Computed values

formula & space group & system & experiment & method & remark & result \\
\hline
(100) As2LaRu2 surface & I4/mmm, no. 139 & 6.3 Å slab & - & r²SCAN & - & density of states within about 0.2 eV of the Fermi level 0.838 states/eV per atom \\
PaC2 & - & (001) film, about 9 Å thick, with Ge for the outermost C & - & r²SCAN & - & work function 5.0 eV \\
(11-20) CoRh surface & P-6m2, no. 187 & 9.2 Å slab & - & LDA & - & net moment 1.2 μB per atom \\
InGaSeTe & R3m & - & - & PBE+D3(BJ) & - & lowest optical phonon at the zone centre (negative if imaginary) 40.78 cm⁻¹ \\
HgNa4P2 & R-3m, no. 166 & Sn incorporated on the P sublattice, 1 out of 8 & - & HSE06 & - & calculated widest gap near the Fermi level 0.590 eV; calculated gap between filled and empty levels 0.000 eV; net spin moment of the cell 1 μB; largest spin moment on one atom 0.392 μB \\
MgO6Ta2 & P42/mnm, no. 136 & Ti incorporated on the Ta sublattice, 1 out of 8 & - & r²SCAN & doubtful: it includes the strain energy of another functional's geometry & substitution energy 2.3 eV \\
As3Cd2PSn2 & C2, no. 5 & - & - & r²SCAN & - & energy of mixing from CdSnP2 and CdSnAs2 in the I-42d structure 2.150 meV/atom \\
La4N2S3 & Pnnm, no. 58 & - & - & HSE03 & - & calculated smallest direct gap 2.329 eV \\
(001) GaS8W4 surface & F-43m, no. 216 & 14.7 Å slab & - & revPBE & - & density of states within about 0.2 eV of the Fermi level 0.436 states/eV per atom \\
(11-20) CGeSi2 surface & P3m1, no. 156 & 8.6 Å slab & - & PBEsol & - & work function 4.5 eV \\
PbAl2SnO6 & R3 & - & - & r²SCAN & - & lattice constant a 5.258 Å; lattice constant c 13.67 Å; density 7.243 g/cm³; mean distance to the nearest neighbour 1.965 Å; mean distance from Al to its 6 nearest neighbours 1.963 Å \\
alpha-Si3N4 & P31c & O substituting for N (site 2 of 4), 1 in 16 & undoped Si3N4 (P31c): optical gap 5.6 eV (powder, diffuse reflectance edge) & PBE & - & calculated widest gap near the Fermi level 4.185 eV; calculated gap between filled and empty levels 0.000 eV \\
M'-YTaO4 & P2/c & W substituting for Ta, 1 in 4 & - & PBEsol & doubtful & largest spin moment on one atom 0.682 μB \\
As3Ga2In & P3m1, no. 156 & - & - & PBE & - & calculated gap between filled and empty levels 0.000 eV \\
HfO4V & P21, no. 4 & - & - & PBEsol+U & - & net moment 0.2 μB per atom \\
(0001) CoNi2 surface & P-3m1, no. 164 & 6.0 Å slab & - & MEAM (force field) & - & surface energy 1.6 J/m² \\
AlGaN2 & P3m1, no. 156 & neutral antisite N on the Al sublattice, vs. pure elements, 36 atoms/cell & - & PBE+D3(BJ) & doubtful: it includes the strain energy of another functional's geometry & defect formation energy 8.8 eV \\
Ba3N & P-31m, no. 162 & neutral N vacancy, 24 atoms per supercell & - & r2SCAN+D4 & - & density of states within about 0.4 eV of the Fermi level 0.964 states/eV per atom \\
Be2Br3Cl & Cm & - & - & PBE+D3(BJ) & - & energy of formation -1.3 eV per atom \\
Ru2GeSi & P21 & - & - & PET-OMAD-S (machine-learned potential) & - & lowest optical phonon at the zone centre (negative if imaginary) 124.2 cm⁻¹ \\
AlGaO3 & R3c, no. 161 & - & - & LDA & - & mean electron mass 0.35 electron masses \\
GeSi2 & Pm, no. 6 & - & - & PBE & - & calculated widest gap near the Fermi level 0.551 eV; calculated gap between filled and empty levels 0.551 eV \\
Sb2Te3 & R-3m, no. 166 & isolated sheet, 1 monolayer & - & PBEsol+D3(BJ) & - & electron affinity 4.0 eV \\
C6Li & P6/mmm, no. 191 & neutral interstitial N atom, supercell of 42 atoms, under lithium-rich conditions & - & PBEsol & - & defect formation energy 4.7 eV \\